Calculated properties

1. Ag: LDA average volume per atom 16.1 Å3/atom [lab value: volume 17.06 Å³/atom (diffraction)]
2. GaAlP2 [P3m1], +2% biaxial strain in the (0001) plane: r2SCAN average volume per atom 21.2 Å3/atom